DFT results

## rutile RuO2, (001) in-plane biaxial strain of +2.4%, no out-of-plane cell relaxation
PBEsol results
remark: doubtful
strain energy E_s: 19.57 meV atom⁻¹

## chromium molybdenum oxide (Cr2MoO9) in #65, P = 5 GPa
MACE-MPA-0 (machine-learned potential) results
volume: 14 Å³/atom

## Ag-Fe compound Ag3Fe in #225
MACE-MPA-0 (machine-learned potential) results
elastic stiffness c11: 89.81 GPa
elastic stiffness c12: 97.93 GPa
elastic stiffness c44: 61.96 GPa

## GeSc3SbS7 in P3m1
rVV10 results
hole effective mass (harmonic mean over directions): 1.700 m₀

## rutile PtO2
PBEsol results
volume: 11 Å³/atom

## ordered CuI0.25Cl0.75 in #215, (111) in-plane biaxial strain of -1%
GLLB-SC results
theoretical minimum vertical band gap: 2.312 eV

## tantalum cobalt nickel silicide (Ta3Co2NiSi3) in #156
PBE results
formation enthalpy: -0.3 eV per atom

## Sc2BiSbSe4Te2, 2D form, in-plane strain: +1%, biaxial
PET-OMat-S (machine-learned potential) results
strain energy E_s: 1.604 meV atom⁻¹
average in-plane stress σ_2D (+ tensile, − compressive): 0.889 N/m

## Ga4NP2Sb in #115
PET-OMAD-S (machine-learned potential) results
formation enthalpy: -0.2 eV per atom

## Ni3CdGe4S8 in #6
PW91 results
total magnetic moment per atom: 0.1 Bohr magnetons per atom

## Mg3Cu5S7Se in #156
PBEsol results
formation enthalpy: -0.6 eV per atom

## open-framework Si (Si24) in Cmcm
Stillinger-Weber (force field) results
volume: 22 Å³/atom
experiment: Si (Fd-3m): volume 20.02 Å³/atom (298 K, diffraction)